First-principles data

Compound; Symmetry; System; Method; Remark; Result; observed
ordered Hf₀.₇₅Ti₀.₂₅C; #47; -; PBEsol; -; formation energy -1.0 eV per atom; -
copper silver sulfide (AgCuS); #63; +2.4% axial strain in the [100] direction; HSEsol; -; calculated energy gap 1.4 eV; unstrained AgCuS (room-temperature orthorhombic (beta), Cmc21): band gap = 0.9 eV (optical diffuse reflectance)
SnPbSSe; #160; -; MACE-MPA-0 (machine-learned potential); -; lowest optical phonon frequency at Γ (imaginary shown as negative) 24.79 cm-1; -
Ga₃Al₂P₄As; #8; +2% axial strain in the [001] direction; LDA; -; directionally averaged hole effective mass (harmonic mean) 0.233 m_e; -
In₂Ga₃AlN₆; #8; -; PBEsol; -; calculated minimum direct energy gap 0.615 eV; -
CaCu5-type ThNi₅; -; (0001) biaxial strain, ε = +0.75%; PBEsol; -; "length of lattice vector a 4.907 angstrom; unit cell dimension c 3.914 angstrom; crystallographic density Dx 10.69 g/cm³; ⟨dNN⟩ 2.485 angstrom; shortest center-to-vertex distance in the Th coordination polyhedron 2.833 angstrom; longest Th bond length in the first coordination shell 3.138 angstrom"; unstrained ThNi5 (P6/mmm): a = 4.926, c = 3.985 Å (diffraction)
TaNb₃As₂Bi₂; #8; -; PBEsol; -; formation energy -0.2 eV per atom; -
Sc₂GaN₃; #12; at the lattice parameters of Sc₂InN₃; revPBE; -; calculated energy gap 0.9 eV; -
CuGaTi₂O₆; #146; -; SevenNet-0 (machine-learned potential); -; "C44 36.16 GPa; Poisson's ratio (Hill) 0.357; longitudinal sound velocity vl (polycrystalline) 6.742 km/s; aggregate shear-wave velocity VS 3.181 km/s; θD from elastic constants 485.7 K"; -
CsMn₂P₂; #139; magnetic moments reversed on every other (110) plane; PBEsol; -; net magnetization 0.0 μB/atom; -
BaAl₂TiO₆; #123; -; SCAN; -; calculated energy gap 0.6 eV; -
ordered Mg₀.₅Cd₀.₅Te; #156; (0001) biaxial strain, ε = -1.5%; r2SCAN; -; electron effective mass m* 0.15 m_e; -
Ge3Si3N8; Cc; at 5 GPa; r2SCAN; doubtful; directionally averaged hole effective mass (harmonic mean) 1.367 m_e; -
B2NP; P3m1; -; WC; -; electron effective mass m* 0.41 m_e; -
TiMoN₂; #164; -; MACE-MPA-0 (machine-learned potential); without LO-TO splitting; highest optical phonon frequency at Γ 563 cm-1; -
orthorhombic strontium zirconium trioxide; #62; -; rev-vdW-DF2; -; electron effective mass m* 0.68 m_e; -
Ba₃ZrTi₂O₉; #35; -; SevenNet-0+D3(BJ) (machine-learned potential); -; V/N 14 Å^3/atom; -
SnGeSeTe; #123; -; PET-MAD-S 1.6 (machine-learned potential); -; bulk modulus B0 47 GPa; -
cubic SrTiO3; Pm-3m; -; r2SCAN; doubtful: it includes the strain energy of another functional's geometry; energy relative to the Amm2 phase -0.23 meV atom⁻¹; -
KLi₃GeO₄; #2; (001) biaxial strain, ε = -0.5%; PBEsol; -; V/N 11 Å^3/atom; -
CdB₄Sn; #47; -; LDA; -; DOS near EF (about ±0.2 eV) 0.284 states/eV per atom; -
Ca2P; R-3m; -0.5% biaxial strain in the (0001) plane; WC; -; "DOS near EF (about ±0.2 eV) 0.608 states/eV per atom; Fermi-surface average of vF 2.962 10⁵ m/s"; -
La3Mo2N3O4; Immm; -; PBE; -; V/N 14 Å^3/atom; -
ordered BeI₁.₂₅Br₀.₇₅; #1; (001) biaxial strain, ε = -1%; PBE+D3(BJ); -; electron effective mass m* 0.91 m_e; -